crystal	space group	case	functional	remark	result	expt.
hexagonal PtSn	-	ε_[1-100] = -1%, uniaxial	DFT-PBEsol	-	cell parameter a 4.102 Å; length of lattice vector c 5.445 Å; ρ 13.03 g cm⁻³; average nearest-neighbor distance 2.731 Å; shortest center-to-vertex distance in the Sn coordination polyhedron 2.739 Å; maximum distance from Sn to its first-shell neighbors 2.741 Å	unstrained PtSn (NiAs type, P63/mmc): a = 4.103, c = 5.428 Å; unstrained PtSn (niggliite, nickeline group, P63/mmc): density 13.18 g/cm³
CGe	No. 194	under an applied pressure of 1 GPa	GFN1-xTB (tight binding)	without LO-TO splitting	highest Γ-point phonon frequency 818 1/cm	-
ordered Ge0.5Si0.5C	No. 156	ordered, space group P3m1, 38% unlike pairs	DFT-PBEsol	-	ρ 4.631 g cm⁻³; average nearest-neighbor distance 1.912 Å; cell parameter a 3.159 Å; length of lattice vector c 20.70 Å	-
In4P3Sb	Amm2	-	DFT-r2SCAN	-	lowest Γ-point phonon frequency excluding acoustic modes (imaginary reported as negative) 41.91 1/cm	-
Co7MgO8	No. 156	ε_[0001] = -0.75%, uniaxial	DFT-PBE	not the ground state	max. atomic spin moment m_s 2.554 μ_B; strain energy E_s 0.322 meV per atom; applied uniaxial stress (σ > 0 for tension) -1.083 GPa	-
cubic GeTe	-	-	DFT-HSE06	-	computed bandgap energy 0.6 eV	GeTe (distorted rock salt, R3m): band gap 0.6 eV
Sc2Te3	-	two-dimensional (2D) nanosheet, uniaxial Δa/a_0 = -1%, with a the shortest lattice vector	DFT-PBE	without LO-TO splitting	highest Γ-point phonon frequency 244 1/cm	-
BNi6Sn2	No. 189	-	DFT-PBE	-	formation enthalpy -0.2 eV per atom	-
BMg2O6V	No. 146	-	DFT-r2SCAN	-	effective mass of electrons 3.17 m_0	-
ordered Hf0.75Zr0.25O2	No. 111	ε_[001] = -1%, uniaxial	PET-OMat-S+D3(BJ) (machine-learned potential)	-	strain energy E_s 0.974 meV per atom; applied uniaxial stress (σ > 0 for tension) -2.922 GPa	-
SnHfSiO6	P2	+2% biaxial strain in the (001) plane, other dimensions held	DFT-PBE	-	mean in-plane stress σ_∥ (positive = tensile) 3.187 GPa	-
ordered Ba0.5Ca0.5F2	No. 123	+3% biaxial strain parallel to (001), zero out-of-plane strain	DFT-PBE	-	effective mass of electrons 0.58 m_0	-
NaBe2Ge2	P4/nmm	-	WC	doubtful	near-Fermi-level density of states (DOS, window half-width ≈ 0.2 eV) 0.259 states/eV per atom	-
Ir2PdPtSi4	No. 6	-	PET-MAD-S 1.6 (machine-learned potential)	-	formation enthalpy -0.7 eV per atom	-
Ir5Re3	No. 25	-	DFT-r2SCAN	-	near-Fermi-level density of states (DOS, window half-width ≈ 0.2 eV) 0.656 states/eV per atom	-
GeHf4O16Si2Sn	No. 115	-	DFT-PBE	-	cell parameter a 6.706 Å; length of lattice vector c 6.300 Å; ρ 7.136 g cm⁻³; average nearest-neighbor distance 1.809 Å; shortest center-to-vertex distance in the Si coordination polyhedron 1.648 Å; maximum distance from Si to its first-shell neighbors 1.658 Å	-